Simulation summary

r²SCAN gives Zr2InC MAX phase a root-mean-square Fermi velocity of 6.33 10⁵ m/s, a plasma frequency along a of 4.51 eV, a plasma frequency along b of 4.51 eV and a plasma frequency along c of 1.81 eV.

HSE06 gives cristobalite SiO2 (P4_12_12, no. 92) a calculated least direct gap of 7.51 eV. As measured, SiO2 (P42/mnm) has an optical gap of 8.75 eV (single crystal, 290 K, optical absorption threshold).

HSEsol gives Sb2TeBr (R-3m, no. 166) a calculated least direct gap of 0.28 eV, a calculated band gap with spin-orbit coupling of 0.00 eV, a density of 5.67 g/cm³ and an energy above competing phases of 33 meV/atom.

r²SCAN predicts that the (112) surface plane of YPd5As (P4/mmm, no. 123) has a work function of 4.4 eV.

r2SCAN+rVV10 gives CoHf6N4 (Cmcm, no. 63) a density of 13.53 g/cm³, an energy above competing phases of 0 meV/atom, a cohesive energy of 7.42 eV/atom and a states at Fermi level of 0.32 per eV per atom.

r²SCAN gives BaCaMg (I4/mmm, no. 139) a formation energy of 0.0 eV/atom.

r²SCAN gives Na8Si7O18 (R-3c, no. 167) a net magnetic moment of 0.0 μB/atom.

Boltzmann equation in r2SCAN gives CuIn2AsTe2 (I-4m2, no. 119) (remark: without scattering by electrons) a ratio of the best direction's lattice thermal conductivity to the worst's at 300 K by the Boltzmann equation in r2SCAN of 1.45, a lattice thermal conductivity in its worst direction at 300 K by the Boltzmann equation in r2SCAN of 6.70 W/(m K) and a mean lattice thermal conductivity at 300 K by the Boltzmann equation in r2SCAN of 8.70 W/(m K).

HSE06 predicts that Ca2GaPN4 (Pmn21) has a net magnetic moment of 0.0 μB/atom.

HSE06 gives Cd2Si2As3P (C2, no. 5) a lattice thermal conductivity in its best direction at 300 K by the Boltzmann equation in HSE06 of 10.02 W/(m K).

PBE0 gives stillwellite-type BaBPO5 a calculated least direct gap of 8.28 eV, a calculated band gap with spin-orbit coupling of 8.28 eV, a density of 4.18 g/cm³ and an energy above competing phases of -19 meV/atom.

r²SCAN predicts that UIrSi (Pnma, no. 62) has a bulk modulus of 161 GPa.

r²SCAN gives TiTa3N4 (Pm-3m, no. 221) a density of 12.95 g/cm³, an energy above competing phases of 265 meV/atom, a cohesive energy of 7.20 eV/atom and a states at Fermi level of 0.42 per eV per atom.

r²SCAN predicts that Y5Ga2O2 (Imma, no. 74) has a net magnetic moment of 0.0 μB/atom.

the Boltzmann equation for a metal (on r2SCAN's electron-phonon coupling, with PBEsol's spin-orbit correction) gives WAl (P4/nmm, no. 129) a mean free path of electrons at 300 K in r2SCAN, with any correction for spin-orbit coupling of 8.4 nm, a phonon-limited resistivity at 300 K in r2SCAN, with any correction for spin-orbit coupling of 18.15 μΩ cm, a resistivity at 300 K of a square wire 8 nm wide in r2SCAN, with any correction for spin-orbit coupling of 30.3 μΩ cm, a Drude lifetime of the electrons at 300 K in r2SCAN, with any correction for spin-orbit coupling of 14.0 fs, a ratio of the highest to the lowest resistivity by direction in r2SCAN, with any correction for spin-orbit coupling of 2.83 and a phonon-limited resistivity at 300 K along the best direction in r2SCAN, with any correction for spin-orbit coupling of 14.24 μΩ cm.

PBEsol+DMFT at 600 K with no U on the anions, paramagnetic, from the conductivity under 0.5 eV gives CoP2O7 (P21/c) (remark: as a metal, which may be false) a plasma energy of the conductivity under 0.5 eV by DMFT of 1.16 eV.

Meep, on r2SCAN predicts that BaPd2O4 (I4_1/a, no. 88) has a wire-grid extinction ratio at 248 nm of 12.2 dB and a wire-grid transmittance at 248 nm of 50 %.

Boltzmann equation in r2SCAN predicts that Al2SiTe (I-42d) has a share of the lattice thermal conductivity that is tunnelling between modes at 300 K by the Boltzmann equation in r2SCAN of 0.67 %, a ratio of the best direction's lattice thermal conductivity to the worst's at 300 K by the Boltzmann equation in r2SCAN of 1.09, a lattice thermal conductivity in its worst direction at 300 K by the Boltzmann equation in r2SCAN of 14.81 W/(m K), a mean width of the phonons, as a share of their frequency, in r2SCAN at 300 K of 0.7 % and a mean lattice thermal conductivity at 300 K by the Boltzmann equation in r2SCAN of 15.74 W/(m K).

r2SCAN+rVV10 gives Sr2Zn(OH)6 (P21/c) a net magnetic moment of 0.0 μB/atom.

Meep, on r2SCAN gives BaAg2Sn2 (I4/mmm, no. 139) a wire-grid extinction ratio at 365 nm of 24.8 dB and a wire-grid transmittance at 365 nm of 65 %.

r²SCAN predicts that TiMoTc2 (Fm-3m, no. 225) has a density of 9.50 g/cm³, an energy above competing phases of -51 meV/atom, a cohesive energy of 6.10 eV/atom and a states at Fermi level of 0.32 per eV per atom.

r²SCAN predicts that MnIr8 (I4/mmm, no. 139) has a lowest plasma frequency of any direction of 5.55 eV, a highest plasma frequency of any direction of 5.75 eV, a plasma frequency along a of 5.55 eV, a plasma frequency along b of 5.55 eV, a plasma frequency along c of 5.75 eV and a root-mean-square Fermi velocity of 4.71 10⁵ m/s.

r²SCAN predicts that Hf2Zr2O (P4/mmm, no. 123) has a density of 9.98 g/cm³, an energy above competing phases of 55 meV/atom, a cohesive energy of 6.55 eV/atom and a states at Fermi level of 0.665 per eV per atom.

strained cells' levels (r2SCAN, without spin-orbit coupling) predicts that Li2HgSiSe4 (I-42m) has an electrons' deformation potential of 3.8 eV.